First-principles data

DFT-PBE predicts that a two-dimensional (2D) nanosheet of VMo2S6 has a work function φ of 5.55 eV.
MACE-MPA-0 (machine-learned potential) gives SbAl2P3 [P3m1] (remark: without LO-TO splitting) a highest-frequency Γ mode without LO–TO splitting of 412 cm⁻¹.
HSE06@PBE gives ordered CsPbBr1.5I1.5 [Pmmm] (under 2 GPa pressure) a theoretical band gap of 1.22 eV. In experiments on CsPbBr1.5I1.5 (alloy, Pnma), the band gap is 2.17 eV (film, 295 K, optical absorption).
rev-vdW-DF2 predicts that ScGe2BiSe5 [P3m1] (ε_biax = +2% in the (0001) plane) has an out-of-plane strain normal to (0001) of -1.967 %.
DFT (r2SCAN) predicts that RuSi2 [Fm-3m] has an average volume per atom of 14.9 A^3/atom.
DFT-PBEsol gives Al4PAs3 [Pmm2] (+0.75% biaxial strain in the (001) plane) (remark: doubtful) a CBM effective mass of 0.30 mₑ.
DFT-PBE gives Mg6ZnSe7 [R-3m] a theoretical band gap of 1.01 eV.
DFT (r2SCAN) predicts that Ti7C3N4 [R3m] has an average volume per atom of 9.8 A^3/atom.